Calculated properties

crystal & symmetry & system & theory & remark & result & measured \\
\hline
rock-salt VO & Fm-3m & - & r2SCAN+rVV10 & - & spin moment at the V site 2.03 μ_B & - \\
SmRh$_2$ & Fd-3m, no. 227 & - & BEEF-vdW & 4f moments left out & net magnetization 0.00 Bohr magnetons per atom & saturation moment per atom = 0.177 μB (cubic Laves) \\
K2Au2SnS4 & P-1 & on the r2SCAN+rVV10 structure & G0W0@r2SCAN & - & theoretical minimum direct energy gap 3.46 eV & - \\
InI (indium(I) iodide) & Cmcm, no. 63 & - & r2SCAN+rVV10 & - & theoretical minimum direct energy gap 1.40 eV & - \\
cementite (iron carbide) & Pnma, no. 62 & - & PBEsol, Reuss's bound at 300 K, on the crystal relaxed again in that & - & K$_0$ 227 GPa & bulk modulus = 175 GPa (cementite, 300 K, ferromagnetic state, equation of state fit) \\
antifluorite potassium monoxide & Fm-3m, no. 225 & - & r2SCANh & - & unit-cell parameter a 6.349 Å & a = 6.449 Å (antifluorite) \\
defect chalcopyrite zinc gallium selenide & - & - & revPBE+D3 & - & ΔE$_f$ -0.61 eV per atom & - \\
cubic yttrium(III) oxide & Ia-3, no. 206 & on the r2SCAN structure & GLLB-SC & - & theoretical band-gap energy 7.66 eV & band gap = 5.6 eV (approximate value) \\
layered perovskite Sr2RuO4 & I4/mmm & - & RPBE & - & spin moment at the Ru site 0.63 μ_B & - \\
PdCrO$_2$ & R-3m, no. 166 & - & DFT-r2SCAN & - & mean atomic volume 11.2 A^3/atom & - \\
MnGa$_4$ & Im-3m, no. 229 & - & r2SCANh & - & spin moment at the Mn site 2.52 μ_B & ordered moment = 0.8 μB (for Mn, at 1.5 K, by neutron powder diffraction, on a polycrystal) \\
NaYbS$_2$ & R-3m, no. 166 & - & HSEsol & - & theoretical band-gap energy 2.16 eV & band gap = 2.7 eV (optical absorption) \\
A-type Pr2O3 & P-3m1 & - & PBE0 & - & ΔE$_f$ -3.41 eV per atom & formation enthalpy = -1810 kJ/mol (powder, 298 K, solution calorimetry) \\
cubic tantalum monocarbide & - & - & r2SCAN+rVV10 & - & unit-cell parameter a 4.454 Å & a = 4.458 Å (face-centred cubic) \\
Eu$_2$ZnGe$_2$OS$_6$ & P-42$_1$m, no. 113 & - & rev-vdW-DF2 & - & mean atomic volume 22.2 A^3/atom & - \\
Cs2ZnGe3Se8 & P212121 & - & r2SCAN0 & - & mean atomic volume 31.7 A^3/atom & volume = 30.14 Å³/atom (293 K, diffraction) \\
spinel CdCr2S4 & Fd-3m & - & r2SCAN+rVV10 & - & ΔE$_f$ -1.02 eV per atom & - \\
PrB$_6$ (praseodymium hexaboride) & Pm-3m, no. 221 & - & SCAN & - & mean atomic volume 10.1 A^3/atom & volume = 10.00 Å³/atom (diffraction) \\
CuCd(SeO$_3$)$_2$ & P2$_1$/c, no. 14 & - & DFT-r2SCAN & - & cohesive energy 3.67 eV per atom & - \\
monoclinic tungsten dioxide & - & - & HSE06+D3 & - & theoretical band-gap energy 0.00 eV & - \\
Pb7Bi4Se13 & C2/m & - & PBE0 & - & unit-cell parameter a 14.194 Å; cell length b 4.246 Å; lattice constant c 23.905 Å; unit-cell angle β 96.75 deg & a = 13.991, b = 4.262, c = 23.432 Å (300 K, on the paper's own axes) \\
Ti$_5$Ge$_3$ & P6$_3$/mcm, no. 193 & - & r2SCANh & - & mean atomic volume 15.9 A^3/atom & volume = 16.06 Å³/atom (diffraction) \\
orthorhombic zinc germanium nitride & Pna2$_1$, no. 33 & - & PBE0 & - & mean atomic volume 11.4 A^3/atom & volume = 11.40 Å³/atom (diffraction) \\
LiSrBO$_3$ & P2$_1$/c, no. 14 & - & r2SCAN+D4 & - & ΔE$_f$ -2.88 eV per atom & - \\